First-principles data

HSE06 hybrid DFT run on In2C3N6 (space group C2/m), -3% uniaxial strain along [100] (remark: without LO-TO splitting) finished: highest optical phonon frequency at Γ = 2185 1/cm
r2SCAN meta-GGA run on hexagonal Mn3Ge (space group P63/mmc), +2.4% biaxial strain in the (0001) plane, other dimensions held (remark: without LO-TO splitting) finished: highest optical phonon frequency at Γ = 252 1/cm
SevenNet-l3i5 (machine-learned potential) run on HfCr₂SiC₄ (space group P3m1) (remark: without LO-TO splitting) finished: highest optical phonon frequency at Γ = 796 1/cm
GGA-PBEsol run on Mg₂Cd₃S₂Se₃ (space group R3m), lattice fixed to that of Mg₂Zn₃S₂Se₃ (remark: without LO-TO splitting) finished: highest optical phonon frequency at Γ = 423 1/cm
MACE-MPA-0 (machine-learned potential) run on SnSi₃ (space group R3̄m), lattice fixed to that of GeSi₃ (remark: without LO-TO splitting) finished: highest optical phonon frequency at Γ = 512 1/cm
MACE-MPA-0 (machine-learned potential) run on Fe₂AlSi₂ (space group P3̄m1) (remark: without LO-TO splitting) finished: highest optical phonon frequency at Γ = 380 1/cm
HSE06+D3 run on AsSI (arsenic sulfoiodide) (space group P2₁/m) (remark: without LO-TO splitting) finished: highest optical phonon frequency at Γ = 371 1/cm
r2SCAN meta-GGA run on CoPS (cobalt phosphosulfide) (space group Pmn2₁), ε_[100] = +1%, uniaxial (remark: without LO-TO splitting) finished: highest optical phonon frequency at Γ = 470 1/cm
MACE-MPA-0 (machine-learned potential) run on MgLu₂Zn (space group Fm3̄m) (remark: without LO-TO splitting) finished: highest optical phonon frequency at Γ = 194 1/cm
PET-MAD-S 1.6+D3(BJ) (machine-learned potential) run on GaAlAsSb (space group Pmc2₁), (100) in-plane biaxial strain of +1% (remark: without LO-TO splitting) finished: highest optical phonon frequency at Γ = 353 1/cm
GGA-PBEsol run on In₃AlN₂Sb₂ (space group Pmm2) (remark: without LO-TO splitting) finished: highest optical phonon frequency at Γ = 577 1/cm
MACE-MPA-0 (machine-learned potential) run on Pt₃Pd (space group I4/mmm) (remark: without LO-TO splitting) finished: highest optical phonon frequency at Γ = 190 1/cm
PET-OMAD-S (machine-learned potential) run on scheelite-type yttrium orthovanadate (remark: without LO-TO splitting) finished: highest optical phonon frequency at Γ = 818 1/cm [lab value: highest zone-centre phonon = 829.4 cm⁻¹ (Raman scattering)]
vdW-DF-cx run on VRu2Si (space group Fm-3m) (remark: not the ground state; without LO-TO splitting) finished: highest optical phonon frequency at Γ = 307 1/cm
GGA-PBEsol run on GaAl₄N₂P₃ (space group I4̄m2), (001) in-plane biaxial strain of -3.6% (remark: without LO-TO splitting) finished: highest optical phonon frequency at Γ = 593 1/cm
GGA-PBEsol run on ZrMoN₂ (space group Amm2) (remark: without LO-TO splitting) finished: highest optical phonon frequency at Γ = 631 1/cm